Q: What does rVV10 give for Sr3Bi2Se6 (R-3m, rhombohedral) (remark: without LO-TO splitting)?
A: The highest-frequency Γ mode without LO–TO splitting is 191 1/cm.

Task: estimate the DFT-PBEsol result for TaPt (P4/nmm).
Answer: wavenumber of the lowest-lying optical phonon at the Brillouin zone centre (negative if imaginary) 114.3 1/cm, basal-plane ρe-ph at 300 K 12.70 uOhm cm, c-axis electron-phonon resistivity at 300 K 27.02 uOhm cm, electron-phonon coupling constant λ 0.388 and mean free path of electrons at 300 K 8.620 nm

Q: What does DFT-PBEsol give for PbSc2RuO6 (R3, rhombohedral) (+1% biaxial strain in the (0001) plane) (remark: without LO-TO splitting)?
A: The highest-frequency Γ mode without LO–TO splitting is 610 1/cm.

Task: estimate the PET-OMat-S (machine-learned potential) result for HfRuRhGa (F-43m, cubic) (+1.5% biaxial strain in the (001) plane) (remark: without LO-TO splitting).
Answer: highest-frequency Γ mode without LO–TO splitting 205 1/cm

Q: What does DFT-r2SCAN give for Rh2In3 (P-3m1, trigonal) (-2.4% uniaxial strain along [0001], other dimensions held)?
A: The density of states within about 0.2 eV of the Fermi energy is 0.614 states/eV per atom, the E(ε) − E(0) is 8.969 meV/atom and the uniaxial stress (tension positive) is -6.620 GPa.

Experimentally, BaNb2O6 (P21/c) has a volume of 13.86 Å³/atom (diffraction).
Q: What does DFT-PBEsol give for BaNb2O6 (C2/m)?
A: The volume per atom is 15 Å³ per atom.

Task: estimate the DFT-r2SCAN result for Ta8Al (I4/mmm, tetragonal) (-1% biaxial strain in the (001) plane).
Answer: length of lattice vector a 9.583 angstrom, unit cell dimension c 3.471 angstrom, ρ 15.36 g cm⁻³, average nearest-neighbour interatomic distance 2.829 angstrom, shortest Al nearest-neighbour distance 2.827 angstrom and maximum distance from Al to its first-shell neighbors 2.827 angstrom

Q: What does DFT-PBEsol give for AuGeP (R3m, rhombohedral)?
A: The orientationally averaged effective hole mass (harmonic average) is 0.262 mₑ, the polycrystalline shear modulus in the Voigt-Reuss-Hill approximation is 34.40 GPa, the Hill Young's modulus EH is 89.61 GPa, the C11 is 107.5 GPa and the C12 is 25.47 GPa.

Task: estimate the r²SCAN+D3(BJ) result for LaAt3 (Cmcm, orthorhombic).
Answer: electron effective mass m* 1.91 mₑ

Task: estimate the DFT-HSE06 result for HfMnAu4 (C2/m, monoclinic) (+4.5% shear strain between [010] and [100]).
Answer: density of states within about 0.2 eV of the Fermi energy 0.276 states/eV per atom, degree of spin polarisation around EF 12.84 %, highest spin moment of any atom 4.532 μB, E(ε) − E(0) 8.506 meV/atom and τ 3.317 GPa

Task: estimate the HISS result for MoAs (P63/mmc).
Answer: wavenumber of the lowest-lying optical phonon at the Brillouin zone centre (negative if imaginary) 109.1 1/cm

Task: estimate the DFT-r2SCAN result for Be3Zn2Te5 (R3m) (remark: without LO-TO splitting).
Answer: highest-frequency Γ mode without LO–TO splitting 490 1/cm